Computed values

TlCu2Se2S (Cmc21) / r²SCAN / incompressibility 65 GPa
Ni2CuTe4 (Fd-3m, No. 227) / r²SCAN / incompressibility 75 GPa
Cd3LiCsO4 (Cm, No. 8) / r²SCAN / incompressibility 76 GPa
AgAsO2 (P21, No. 4) / r²SCAN / incompressibility 50 GPa
Zn3Ni4Fe (P4/mmm, No. 123) / r²SCAN / incompressibility 165 GPa
C6H5N3 (P21/m) / r²SCAN / incompressibility 6 GPa
Mo3Fe2AgO12 (P-1, No. 2) / r²SCAN+U / incompressibility 51 GPa
CaMg2P2 (P-3m1) / r²SCAN / incompressibility 61 GPa
BiHgAs (P3m1, No. 156) / r²SCAN+rVV10 / incompressibility 30 GPa
triclinic CaSi2O5 / r²SCAN / incompressibility 136 GPa [measured: CaSi2O5 (C2/c): bulk modulus = 178.2 GPa (single crystal, single-crystal X-ray diffraction to 5.9 GPa)]
Ga5NiSc (P4/mmm, No. 123) / r²SCAN / incompressibility 98 GPa
Ti3Ta2C5 (C2/m) / r²SCAN / incompressibility 292 GPa